{"compound": "Mn2FePtNi4 intermetallic", "space_group": "Pmm2, no. 25", "system": "+3% equibiaxial strain in (010)", "method": "GGA-PBE", "net magnetization [μB/atom]": 1.40}
{"compound": "GeBiSbTe4", "space_group": "R3m, no. 160", "system": "-1% equibiaxial strain in (0001)", "method": "rev-vdW-DF2", "out-of-plane strain ε⊥ for the (0001) orientation [%]": 1.085}
{"compound": "yttrium manganese selenide YMnSe3", "space_group": "P6_3/mmc, no. 194", "method": "revTPSS", "theoretical energy band gap [eV]": 0.00}
{"compound": "KCaZrBiO6", "space_group": "F-43m, no. 216", "system": "at the lattice parameters of KCaZrNbO6", "method": "RPBE", "theoretical energy band gap [eV]": 2.42}
{"compound": "Sn2F3I", "space_group": "Cmcm, no. 63", "method": "PET-MAD-S 1.6 (machine-learned potential)", "volume per atom [Å3/atom]": 22.9, "observed": "volume = 22.97 Å³/atom (diffraction)"}
{"compound": "Hf2SiN4", "space_group": "Pm", "method": "PW91", "remark": "doubtful: it includes the strain energy of another functional's geometry", "formation energy [eV/atom]": -1.15}
{"compound": "Pb3GeS4", "space_group": "P4/mmm, no. 123", "method": "SevenNet-0 (machine-learned potential)", "remark": "without LO-TO splitting", "highest-frequency Γ mode without LO–TO splitting [cm⁻¹]": 255}
{"compound": "Bi2Se2Te", "system": "two-dimensional (2D) nanosheet, biaxial strain ε∥ = -1%", "method": "HSE06@PBE", "electron affinity χ [eV]": 4.53}